{"compound": "B2 NiMn", "space_group": "Pm-3m", "expt.": "volume 13.23 Å³/atom (diffraction)", "method": "PBE", "volume [Å³ per atom]": 12.4}
{"compound": "monoclinic C2TaW", "space_group": "#12", "system": "(001) in-plane biaxial strain of -1.5%", "method": "LDA", "volume [Å³ per atom]": 10.3}
{"compound": "orthorhombic ordered W0.25Mo0.75Te2", "space_group": "#25", "system": "+2% strain applied along the [001] axis", "method": "rev-vdW-DF2", "volume [Å³ per atom]": 25.7}
{"compound": "α-BiLi", "method": "revPBE", "volume [Å³ per atom]": 24.9}
{"compound": "tetragonal In4N5Y", "space_group": "#87", "system": "(001) in-plane biaxial strain of -0.75%", "method": "r2SCAN", "volume [Å³ per atom]": 13.0}
{"compound": "LiNbO3-type ZnGeO3", "space_group": "R3c", "method": "rigid-ion Morse (force field)", "volume [Å³ per atom]": 9.4}
{"compound": "SnAl2", "space_group": "Immm", "system": "at 4 GPa", "method": "PBE", "volume [Å³ per atom]": 19.5}
{"compound": "hexagonal B2La", "space_group": "#191", "system": "(11-20) in-plane biaxial strain of -1.5%", "method": "PBEsol", "volume [Å³ per atom]": 13.1}
{"compound": "orthorhombic Al2Co2Er5", "space_group": "#55", "method": "PBE", "volume [Å³ per atom]": 22.0}
{"compound": "tetragonal Ru2Ta3", "space_group": "#123", "system": "(100) in-plane biaxial strain of -1%", "method": "PBEsol", "volume [Å³ per atom]": 15.9}
{"compound": "trigonal C2Cs2Pt", "space_group": "#164", "expt.": "volume 28.71 Å³/atom (diffraction)", "method": "CHGNet 0.3.0+D3(BJ) (machine-learned potential)", "volume [Å³ per atom]": 28.3}
{"compound": "orthorhombic CoRu7", "space_group": "#38", "system": "-0.5% strain applied along the [001] axis", "method": "PET-OMat-S (machine-learned potential)", "volume [Å³ per atom]": 13.4}
{"compound": "rhombohedral CdH6Pt", "space_group": "#148", "method": "PET-OMAD-S (machine-learned potential)", "volume [Å³ per atom]": 9.0}
{"compound": "cubic CuH3Sr", "space_group": "#221", "method": "PBEsol", "volume [Å³ per atom]": 10.2}
{"compound": "rhombohedral KLiO6Ta2", "space_group": "#146", "method": "PBEsol", "volume [Å³ per atom]": 12.3}
{"compound": "MnFe2Co2Ni7", "space_group": "Amm2", "method": "MEAM (force field)", "volume [Å³ per atom]": 11.3}